Calculated properties

LDA (VWN) gives TaNiSi4 (R-3m) a calculated energy gap of 0.00 eV.
HSE predicts that Ag5In (P4/mmm) has a lowest optical-branch frequency at the BZ center (negative for an imaginary mode) of 61.53 cm^-1.
r²SCAN+D3(BJ) predicts that MgVI4 (R-3m, #166) has a lattice constant a of 4.116 Å, a length of lattice vector c of 40.95 Å, a crystallographic density Dx of 4.834 g cm⁻³ and a nearest-neighbor distance averaged over all atoms of 2.882 Å.
PET-MAD-S 1.6 (machine-learned potential) gives BeAg2GeS4 (I-4) (+3.38% shear strain between [110] and [001]) an E_strain of 1.815 meV per atom and a shear stress of 0.872 GPa.
In the lab, Al0.8Sc0.2N (alloy, P63mc) shows a band gap of 5.0 eV (film, absorption edge from spectroscopic ellipsometry). HSE predicts that ScAl4N5 (I4/m, #87) has a calculated Eg (direct) of 4.396 eV.
GGA-PBEsol gives LiAu2SbS4 (I-4, #82) (remark: without LO-TO splitting) a highest Γ-point phonon frequency of 349 cm^-1.
PET-OMat-S (machine-learned potential) gives Pt5Zn (P4/mmm, #123) a bulk modulus of 218 GPa.
GGA-PBEsol gives Hf2NbAg (P4/mmm, #123) a lowest optical-branch frequency at the BZ center (negative for an imaginary mode) of 93.70 cm^-1, a basal-plane ρe-ph at room temperature of 26.97 uOhm cm, a ρc (phonon-limited, 300 K) of 34.23 uOhm cm, a dimensionless electron–phonon coupling λel-ph of 0.649 and a mean free path le of conduction electrons at room temperature of 3.499 nm.